Simulation summary

TaPbSe$_2$ (P6$_3$/mmc); HSE; volume: 24 Å3/atom [experiment: TaPbSe2 (P-6m2): volume 23.96 Å³/atom (diffraction)]